DFT results

Compound & Symmetry & Functional & Estimated Ce³⁺ Stokes shift [eV] & Estimated spectral width of each of the two luminescence bands of trivalent cerium at room temperature [meV] \\
\hline
La2SiO4(CN2) & P21/c & an estimate of Ce³⁺'s light (r²SCAN+U ΔSCF and a learned potential's force constants) & 0.17 & 168 \\